First-principles data

TiMo2ReTe8 in P-6m2 / DFT-LDA / N(E) within ~0.4 eV of E_F: 0.442 states/eV per atom
SnPt2TeS2Se3, sheet / r2SCAN meta-GGA / calculated E_g^dir: 1.605 eV
hexagonal tungsten carbide, +3.6% [1-100]/[11-20] shear strain / SevenNet-0 (machine-learned potential) (remark: without LO-TO splitting) / highest Γ-point phonon frequency: 470 cm⁻¹
CsCuO2 in Cmcm, biaxial ε_∥ = -1.5%, (001) plane / DFT (PBEsol) / unit-cell parameter a: 5.181 Å / lattice parameter b: 11.81 Å / length of lattice vector c: 5.473 Å / density: 4.533 g/cc / mean nearest-neighbour (NN) spacing: 2.087 Å / min. O–1NN distance: 1.825 Å; vs lab value: CsCuO2 (Cmcm): a = 5.22, b = 12.19, c = 5.43 Å (diffraction, on the paper's own axes)